* Ge$_2$As$_2$Te$_5$ in P-3m1, no. 164, P-3m1 atomic arrangement with 0% mixed pairs: rev-vdW-DF2 volume per atom 27 Å^3/atom
* FePS3 in C2/m, -2.4% biaxial strain in the (001) plane: DFT-LDA (remark: not the ground state) volume per atom 16 Å^3/atom [measured: unstrained FePS3 (C2/m): volume 19.57 Å³/atom (diffraction)]
* fluorite-type nickel disilicide: LAK volume per atom 13 Å^3/atom [measured: volume 13.17 Å³/atom (diffraction)]
* CaMgFeH$_6$ in F-43m, no. 216, (110) biaxial strain, ε = +0.75%: DFT-LDA volume per atom 8 Å^3/atom
* half-Heusler titanium cobalt antimonide in F-43m, no. 216, under uniaxial strain of -2.4% in the [110] direction: PET-MAD-S 1.6+D3(BJ) (machine-learned potential) volume per atom 16 Å^3/atom
* Mn$_2$PCl in P3m1, no. 156: DFT (PBEsol) (remark: not the ground state) volume per atom 16 Å^3/atom
* Ga4PN3 in P-43m: SCAN volume per atom 13 Å^3/atom
* RuCu3 in P-6m2: DFT (PBEsol) volume per atom 12 Å^3/atom
* SrTi$_2$PbO$_6$ in P4/mmm, no. 123, at 2 GPa: DFT-LDA volume per atom 12 Å^3/atom
* ordered MoS$_{0.5}$Se$_{1.5}$ in P-6m2, no. 187: r²SCAN+rVV10 volume per atom 20 Å^3/atom
* Hf$_7$CN$_6$ in R-3m, no. 166: PET-OMat-S (machine-learned potential) volume per atom 12 Å^3/atom
* tetragonal strontium hafnate, (001) biaxial strain, ε = -0.75%: DFT (PBEsol) volume per atom 13 Å^3/atom
* GeSi$_2$O$_6$ in C2, no. 5: DFT (PBEsol) volume per atom 13 Å^3/atom
* GeSi3C4 in P3m1: GFN1-xTB (tight binding) volume per atom 12 Å^3/atom
* rock-salt magnesium selenide: r2SCAN meta-GGA volume per atom 20 Å^3/atom
* HfZrCrN$_3$ in I4mm, no. 107: DFT (PBEsol) volume per atom 11 Å^3/atom